Simulation summary

Q: What does SevenNet-l3i5 (machine-learned potential) give for ordered Rb0.5K0.5CdF3 (space group No. 123) (remark: without LO-TO splitting)?
A: The ω_max(Γ) is 421 cm^-1.

Task: estimate the PET-OMat-S (machine-learned potential) result for Ga2AsSb (space group P-4m2) (on the lattice of In2AsSb) (remark: without LO-TO splitting).
Answer: ω_max(Γ) 174 cm^-1

Q: What does PBEsol give for aluminum antimonide (space group No. 63) (remark: without LO-TO splitting)?
A: The ω_max(Γ) is 253 cm^-1.
As measured, AlSb (F-43m) has a highest zone-centre phonon of 319 cm⁻¹ (infrared reststrahlen reflectivity).

Task: estimate the MACE-MPA-0 (machine-learned potential) result for MnGaSe2Cl (space group No. 10) (remark: not the ground state; without LO-TO splitting).
Answer: ω_max(Γ) 226 cm^-1